Task: estimate the HSE06@PBE result for Pb2AsNbO6 (Amm2) (on the lattice of Pb2SbNbO6).
Answer: calculated bandgap 3.53 eV

Task: estimate the DFT-PBEsol result for VNb3Se4Te4 (P3m1, no. 156) ((10-10) in-plane biaxial strain of +3%).
Answer: largest on-site spin moment 0.825 Bohr magnetons

Task: estimate the PBE+U result for V2Cu2MnO8 (P-1, no. 2).
Answer: largest on-site spin moment 4.510 Bohr magnetons

Q: What does DFT (LDA) give for Ga7N3As3Sb (R3m, no. 160)?
A: The formation energy from the elements is -0.11 eV atom⁻¹.

Task: estimate the PBE+D3(BJ) result for ordered HTa0.5Nb0.5O3 (R3, no. 146).
Answer: formation energy from the elements -1.76 eV atom⁻¹

Task: estimate the PBE+D4 result for aluminum(III) oxide (Al2O3) (R3m, no. 160) (ε_[0001] = +1.2%, uniaxial).
Answer: mean atomic volume 9.2 A^3/atom
Measurements on unstrained Al2O3 (R-3c) find a volume of 8.47 Å³/atom (300 K, diffraction).

Task: estimate the DFT (LDA) result for Ru2LaP2 (I4/mmm, no. 139) (remark: doubtful: it includes the strain energy of another functional's geometry).
Answer: formation energy from the elements -1.08 eV atom⁻¹

Q: What does DFT (r2SCAN) give for AlBN2 (P-6m2, no. 187)?
A: The electron effective mass m* is 0.87 m_e.